{"compound": "NiAs-type niobium monosulfide", "space_group": "P63/mmc", "measured": "volume 15.42 Å³/atom (diffraction)", "method": "vdW-DF3-opt1", "average volume per atom [Å3/atom]": 15.4}
{"compound": "HgBe4S5", "space_group": "R3m", "method": "DFT (PBEsol)", "remark": "doubtful", "static dielectric constant κ": 10.6}
{"compound": "vanadium aluminum carbide MAX phase", "method": "TM", "density of states within about 0.2 eV of the Fermi energy [states/eV per atom]": 0.552}
{"compound": "Pt3Ge2", "space_group": "P-3m1", "measured": "Pt3Ge2 (Pnma): volume 15.83 Å³/atom (diffraction)", "method": "optB88-vdW", "average volume per atom [Å3/atom]": 17.8}
{"compound": "Ge3SeS5", "space_group": "R3", "method": "r²SCAN+D3(BJ)", "average volume per atom [Å3/atom]": 20.3}
{"compound": "Cu3KCs2As2", "space_group": "R-3m", "method": "DFT (PBEsol)", "formation energy per atom [eV/atom]": -0.21}
{"compound": "AlAgTeSe", "space_group": "Pm", "method": "r2SCAN meta-GGA", "formation energy per atom [eV/atom]": -0.48}
{"compound": "Cr2Mo6ZrHf3", "space_group": "R3m", "method": "MACE-MPA-0 (machine-learned potential)", "K0 [GPa]": 180}
{"compound": "CrNb2CN2", "space_group": "Immm", "system": "-3% biaxial strain in the (010) plane", "method": "r2SCAN meta-GGA", "longest Nb bond length in the first coordination shell [angstrom]": 2.227, "relative change in the (010) interplanar spacing [%]": 1.373}
{"compound": "titanium(IV) sulfide (TiS2)", "space_group": "C2/m", "system": "on the lattice of ZrS2", "measured": "TiS2 (P-3m1): band gap 0.3 eV (give or take 0.1, an indirect gap, at an unstated temperature, by angle-resolved photoemission, on a nearly stoichiometric sample)", "method": "optB88-vdW", "calculated band gap Eg [eV]": 0.26}
{"compound": "Ca2AsF", "space_group": "Pmmn", "method": "r2SCAN meta-GGA", "me* [m0]": 0.32}
{"compound": "NiCoHfSi3", "space_group": "R3m", "system": "at 4 GPa", "method": "r²SCAN-L", "average volume per atom [Å3/atom]": 14.2}
{"compound": "Ag2P2O7", "space_group": "C2/m", "method": "DFT (PBEsol)", "density of states within about 0.4 eV of the Fermi energy [states/eV per atom]": 0.304, "Voigt–Reuss–Hill shear modulus [GPa]": 30.03, "modulus of elasticity (Hill average) [GPa]": 79.34, "νH": 0.321, "polycrystalline longitudinal sound velocity [km/s]": 4.963, "polycrystalline shear wave velocity [km/s]": 2.547}
{"compound": "Mo4V3Ta", "space_group": "Pmmm", "method": "HSE06 hybrid DFT", "calculated band gap Eg [eV]": 0.00}
{"compound": "AlNi2Mg", "space_group": "P4/mmm", "system": "+2.25% uniaxial strain along [110]", "method": "HSE12s", "lowest zone-center optical phonon frequency (negative if imaginary) [1/cm]": 155.9}
{"compound": "Cs3FrI4", "space_group": "Cmmm", "method": "r2SCAN meta-GGA", "calculated Eg (direct) [eV]": 4.367}
{"compound": "hexagonal molybdenum phosphide", "method": "r2SCAN meta-GGA", "density of states within about 0.4 eV of the Fermi energy [states/eV per atom]": 0.389}
{"compound": "Hg3Cd3S2Se4", "space_group": "P1", "method": "optB88-vdW", "average volume per atom [Å3/atom]": 28.8}
{"compound": "PbMg2SiPAs3", "space_group": "P1", "method": "r2SCAN meta-GGA", "lowest zone-center optical phonon frequency (negative if imaginary) [1/cm]": 66.90}
{"compound": "sodium gallate (NaGaO2)", "space_group": "I-42d", "method": "DFT (PBEsol)", "calculated band gap Eg [eV]": 2.77}
{"compound": "Lu2SiSe", "space_group": "P4/mmm", "method": "DFT (PBEsol)", "average volume per atom [Å3/atom]": 21.8}
{"compound": "ditantalum silicide (Ta2Si)", "space_group": "I4/mcm", "method": "PET-OMAD-S (machine-learned potential)", "lowest zone-center optical phonon frequency (negative if imaginary) [1/cm]": 97.12}
{"compound": "MgCuAl", "space_group": "I4mm", "method": "MS-B86bl", "formation energy per atom [eV/atom]": -0.11}
{"compound": "Li4NBr", "space_group": "R-3m", "method": "LAK", "average volume per atom [Å3/atom]": 13.8}
{"compound": "La2S2Se", "space_group": "Immm", "method": "r2SCAN meta-GGA", "remark": "without LO-TO splitting", "highest-frequency Γ mode without LO–TO splitting [1/cm]": 262}
{"compound": "Cu2RuW", "space_group": "Ama2", "method": "DFT (PBEsol)", "average volume per atom [Å3/atom]": 13.0}
{"compound": "Cr2O", "space_group": "P-3m1", "system": "on the lattice of V2O", "method": "HISS", "lowest zone-center optical phonon frequency (negative if imaginary) [1/cm]": -298.9}
{"compound": "Heusler AlCo2Ti", "space_group": "Fm-3m", "method": "PBEsol+DMFT", "largest paramagnetic-state d-shell local moment at long times [μ_B]": 0.349, "largest instantaneous d-shell magnetic moment [μ_B]": 1.582, "effective mass enhancement": 1.663}
{"compound": "In3Ni2", "space_group": "P-3m1", "system": "+2% biaxial strain in the (11-20) plane, other dimensions held", "method": "PET-OMAD-S (machine-learned potential)", "strain energy [meV/atom]": 9.967, "half-trace of the in-plane stress tensor (compression negative) [GPa]": 4.367}
{"compound": "Cu3Ni2", "space_group": "C2/m", "method": "HSE06 hybrid DFT", "calculated band gap Eg [eV]": 0.00}
{"compound": "GaMn2B6", "space_group": "R-3m", "system": "on the lattice of Al2GaB6", "method": "PET-OMat-S (machine-learned potential)", "lowest zone-center optical phonon frequency (negative if imaginary) [1/cm]": 75.33}
{"compound": "AlGaIn2P4", "space_group": "Cm", "measured": "Al0.25Ga0.25In0.5P (alloy, F-43m): band gap 2.25 eV (disordered alloy, at direct-indirect crossover composition)", "method": "evGW0@PBEsol", "calculated band gap Eg [eV]": 1.90}